rutile GeO2 | DFT-PBEsol | lowest optical phonon at the zone centre (negative if imaginary): 150.7 cm⁻¹ | mean electronic relative permittivity: 4.401 | long-wavelength refractive index (mean over directions): 2.098 [expt.: electronic permittivity 4.1 (in the basal plane), refractive index 2.05 (tetragonal, rutile)]
SiO2 in P6422, +1.6% biaxial strain in the (0001) plane | DFT-PBEsol | lowest optical phonon at the zone centre (negative if imaginary): -28.19 cm⁻¹
cubic LaAlO3 in Pm-3m, +1% uniaxial strain along [110] | PET-OMAD-S (machine-learned potential) | lowest optical phonon at the zone centre (negative if imaginary): 63.85 cm⁻¹
Ti2NBr in P-6m2, +1% biaxial strain in the (0001) plane | DFT-PBE | lowest optical phonon at the zone centre (negative if imaginary): 140.4 cm⁻¹
ZrTa7Si8 in Amm2 | PET-OMat-S (machine-learned potential) | lowest optical phonon at the zone centre (negative if imaginary): 48.15 cm⁻¹
LaAu in Cmcm, +0.5% biaxial strain in the (001) plane | PET-OMat-S (machine-learned potential) | lowest optical phonon at the zone centre (negative if imaginary): 56.50 cm⁻¹
HfNbN2 in P-6m2 | MACE-MPA-0 (machine-learned potential) | lowest optical phonon at the zone centre (negative if imaginary): 143.6 cm⁻¹
BiSb3SeTe5 in Cm | SevenNet-0+D3(BJ) (machine-learned potential) | lowest optical phonon at the zone centre (negative if imaginary): 27.55 cm⁻¹
Co2Ni3Al5 in Cmmm | PET-OMat-S (machine-learned potential) | lowest optical phonon at the zone centre (negative if imaginary): 53.19 cm⁻¹
SnZnO2 in P4mm | PBE+D3(BJ) | lowest optical phonon at the zone centre (negative if imaginary): 144.6 cm⁻¹
CuInS2 in R-3m | DFT-PBEsol | lowest optical phonon at the zone centre (negative if imaginary): 81.83 cm⁻¹
InGaPAs in P3m1 | DFT-PBEsol | lowest optical phonon at the zone centre (negative if imaginary): 51.96 cm⁻¹
A15 V3Si in Pm-3n, at 4 GPa | DFT-r2SCAN (remark: doubtful) | lowest optical phonon at the zone centre (negative if imaginary): 95.09 cm⁻¹
Pb3S2Se in P-3m1, -0.75% uniaxial strain along [0001] | SevenNet-0 (machine-learned potential) | lowest optical phonon at the zone centre (negative if imaginary): 32.83 cm⁻¹
HfSnS2Se2 in P3m1 | SevenNet-l3i5+D3(BJ) (machine-learned potential) | lowest optical phonon at the zone centre (negative if imaginary): 20.02 cm⁻¹
Hg2SSe in P3m1, -3% biaxial strain in the (0001) plane | WC | lowest optical phonon at the zone centre (negative if imaginary): 13.31 cm⁻¹
H2PtO2 in P-3m1, on the lattice of H2NiO2 | rev-vdW-DF2 | lowest optical phonon at the zone centre (negative if imaginary): -232.2 cm⁻¹
AgInCl4 in C2/m | DFT (LDA) | lowest optical phonon at the zone centre (negative if imaginary): 36.52 cm⁻¹
β-Si3N4, +1.2% biaxial strain in the (0001) plane | DFT-PBEsol | lowest optical phonon at the zone centre (negative if imaginary): 181.7 cm⁻¹ | mean electronic relative permittivity: 4.337 [expt.: unstrained Si3N4 (P63/m): electronic permittivity 4]
In2GaAl2P5 in R3m, +3.6% uniaxial strain along [1-100] | DFT-r2SCAN | lowest optical phonon at the zone centre (negative if imaginary): 44.48 cm⁻¹
lonsdaleite Ge, +2.4% biaxial strain in the (10-10) plane | DFT-PBE | lowest optical phonon at the zone centre (negative if imaginary): 54.18 cm⁻¹
Sr2HfTiO6 in C2/m | MACE-MPA-0 (machine-learned potential) | lowest optical phonon at the zone centre (negative if imaginary): 55.92 cm⁻¹
ordered Hg0.5Zn0.5Te in P3m1, on the lattice of CdZnTe2 | DFT (LDA) | lowest optical phonon at the zone centre (negative if imaginary): 26.30 cm⁻¹
ordered Ta0.25Nb0.75P in C2 | PET-OMat-S (machine-learned potential) | lowest optical phonon at the zone centre (negative if imaginary): 132.4 cm⁻¹